| Crystal | Space group | Case | Functional | Remark | Result | experiment |
|---|---|---|---|---|---|---|
| BeCd3SeTe3 | No. 38 | - | HSE | - | computed E_gap 1.75 eV | - |
| TiNb3Pd12 | No. 164 | in the Zr3TiPd12 lattice | HSE03 | - | computed E_gap 0.00 eV | - |
| BaLi4P2 | Cmmm | - | r2SCAN+D3(BJ) | - | density ρ 2.643 g/cm3; mean NN distance 2.500 angstrom; cell parameter a 4.281 angstrom; b-axis length 15.51 angstrom; c lattice constant 4.297 angstrom; avg. NN distance at the Ba site (16 neighbors) 3.620 angstrom | - |
| Ga4Al3As7 | P1 | - | GGA-PBEsol | - | formation energy from the elements -0.36 eV atom⁻¹ | - |
| BeCd6Te7 | No. 146 | - | LDA | - | computed E_gap 0.71 eV | - |
| SnZn5SeTe5 | No. 8 | - | PET-OMAD-S (machine-learned potential) | without LO-TO splitting | highest optical phonon frequency at Γ 221 cm⁻¹ | - |
| TaV2C2 | R-3m | +1.6% biaxial strain in the (11-20) plane | GGA-PBEsol | - | mean atomic volume 11.2 Å³ per atom | - |
| YLiO2 | No. 194 | - | GGA-PBEsol | - | static dielectric constant κ 20.0 | - |
| La5Cd2Sn | No. 140 | -2.4% isotropic strain within the (001) plane | r²SCAN | - | mean atomic volume 31.8 Å³ per atom | - |
| MoRhCo6 | P4/mmm | - | GGA-PBEsol | - | density ρ 10.27 g/cm3; mean NN distance 2.505 angstrom; cell parameter a 3.544 angstrom; c lattice constant 7.107 angstrom; avg. NN distance at the Rh site (12 neighbors) 2.512 angstrom | - |
| TiTaCo2Al4 | No. 25 | - | vdW-DF-C09 | doubtful: it includes the strain energy of another functional's geometry | formation energy from the elements -0.32 eV atom⁻¹ | - |
| NbRu5CoAl5 | No. 119 | pressurized to 9 GPa | r²SCAN | - | mean atomic volume 12.9 Å³ per atom | - |
| Sr2ZnSb2 | Cmc21 | - | vdW-DF-cx | - | computed E_gap 0.49 eV | - |
| TaMoCo5Pt | No. 5 | - | EAM (force field) | - | polycrystalline shear modulus in the Voigt-Reuss-Hill approximation 46.92 GPa; isotropic Young's modulus in the Voigt–Reuss–Hill (VRH) scheme 129.2 GPa; highest Gamma-point phonon wavenumber of the calculated cell 287.9 cm⁻¹; energy difference ΔE with respect to the Amm2 ordered configuration 1.379 meV/atom; Hill-averaged Poisson ratio 0.377; polycrystalline P-wave velocity 4.361 km s⁻¹ | - |
| AlB2-type chromium diboride | No. 191 | - | PET-OMat-S (machine-learned potential) | - | wavenumber of the lowest-lying optical phonon at the Brillouin zone centre (negative if imaginary) 398.5 cm⁻¹ | - |
| ordered Sn0.8Ge0.2S0.8Se1.2 | No. 156 | [0001] axis strained uniaxially by +1.2% | HSE06+D3 | - | computed E_gap 0.62 eV | - |
| GaB3N3As | P3m1 | - | LDA | - | mean atomic volume 9.0 Å³ per atom | - |
| ordered Ca2NBr0.5I0.5 | No. 166 | - | PET-MAD-S 1.6 (machine-learned potential) | - | formation energy from the elements -1.57 eV atom⁻¹ | - |
| C3H3IO2 | No. 64 | - | rVV10 | - | mean atomic volume 13.2 Å³ per atom | volume = 13.97 Å³/atom (213 K, diffraction) |
| In4Al2NSb5 | No. 6 | - | GGA-PBEsol | - | computed E_gap 0.00 eV | - |
| InAl3NAs3 | No. 25 | - | GW (G₀W₀@HSE06) | - | computed E_gap 1.29 eV | - |
| Ag2Li2TiS4 | No. 8 | - | PBE0 | doubtful: it includes the strain energy of another functional's geometry | energy difference ΔE with respect to the I-42m ordered configuration -14.98 meV/atom | - |
| Co3Ni2 | No. 123 | - | MEAM (force field) | - | mean atomic volume 11.0 Å³ per atom | - |
| Ag2Sb2MnSe6 | No. 5 | C2 ordering, 44% unlike pairs | GGA-PBEsol | - | computed E_gap 0.00 eV | - |